| Formula | Symmetry | Method | Remark | Volume per atom [A^3/atom] | experiment |
|---|---|---|---|---|---|
| monoclinic AlCu | C2/m | EAM (force field) | doubtful: it relaxed to a cell whose proportions differ from the given one's by over 8% | 13.0 | - |
| trigonal CdZnS2 | P3m1 | PET-MAD-S 1.6+D3(BJ) (machine-learned potential) | - | 22.0 | - |
| rhombohedral Mg3ZnSn2O8 | R-3m | rigid-ion Morse (force field) | - | 11.5 | - |
| rucklidgeite (PbBi2Te4) | R-3m | rev-vdW-DF2 | - | 34.8 | - |
| NbPSe | Immm | SevenNet-0 (machine-learned potential) | - | 18.2 | volume = 17.15 Å³/atom (diffraction) |
| triclinic Li6Sb2Se3S3 | P1 | PET-OMat-S (machine-learned potential) | - | 22.1 | - |
| orthorhombic SiC7 | Amm2 | GFN1-xTB (tight binding) | - | 7.0 | - |
| orthorhombic ZrMo2N3 | Cmc21 | r²SCAN | - | 10.8 | - |
| rhombohedral PbSiCTe | R3m | rVV10 | - | 27.3 | - |
| monoclinic Ga2AlInAsSb3 | Cm | PET-OMat-S (machine-learned potential) | - | 29.9 | - |
| In2Ga2AlAs5 | R3m | SevenNet-l3i5 (machine-learned potential) | - | 26.1 | - |
| CdBiS2Br | C2/m | PBE | - | 26.0 | volume = 24.94 Å³/atom (293 K, diffraction) |